First-principles data

PBEsol predicts that NaLiGeF6 (space group P312) has a volume of 12.2 A^3/atom. PET-MAD-S 1.6+D3(BJ) (machine-learned potential) gives As2OSeS (space group P1) (ε_biax = -2.4% in the (010) plane, all other strains zero) (remark: without LO-TO splitting) a maximum zone-center phonon frequency (no LO-TO splitting) of 702 cm-1. TM gives MnAu5 (space group P-62m) a density of states N(E) averaged over approximately EF ± 0.2 eV of 0.411 states/eV per atom, a near-EF spin polarization of -28.73 % and a maximum local spin moment of 4.044 Bohr magnetons. HISS gives ScPt2Zn3 (space group P6/mmm) ((0001) in-plane biaxial strain of -0.5%) a volume of 16.1 A^3/atom. SCAN0 predicts that W2Mo2S7Se (space group P3m1) ((0001) in-plane biaxial strain of +0.75%) has a calculated Eg^dir of 2.541 eV. r2SCAN+rVV10 predicts that Ni9GaGe2 (space group P-3m1) has a density of states N(E) averaged over approximately EF ± 0.4 eV of 0.610 states/eV per atom, a near-EF spin polarization of -32.93 %, a maximum local spin moment of 0.198 Bohr magnetons and a mixing energy relative to Ni3Ge and Ni3Ga in the Pm-3m structure of -1.005 meV atom⁻¹. r2SCAN predicts that NaTl4Br3I2 (space group C2/m) has a hole effective mass mh* harmonically averaged over directions of 1.014 m_0. r2SCAN+D3(BJ)-ATM predicts that Ba3Hf2O7 (space group I4/mmm) (+1.5% biaxial strain in the (100) plane) has a static εr of 33.4. r2SCAN predicts that Tl2PdHgCl6 (space group C2/m) (+4.5% shear strain between [001] and [010]) has a static εr of 11.2. r2SCAN gives rhombohedral BFO (space group R3c) a calculated Eg^dir of 1.950 eV. SevenNet-0 (machine-learned potential) predicts that RbScO2 (space group P4/nmm) (at p = 3 GPa) has a volume of 17.2 A^3/atom. As measured, RbScO2 (P63/mmc) at ambient pressure has a volume of 14.63 Å³/atom (diffraction). r2SCAN gives Sr2CaSnTeSe3 (space group Pm) a mean nearest-neighbour (NN) distance of tellurium for a coordination number of 6 of 3.196 angstrom and a mean nearest-neighbour (NN) distance of selenium for a coordination number of 6 of 3.107 angstrom.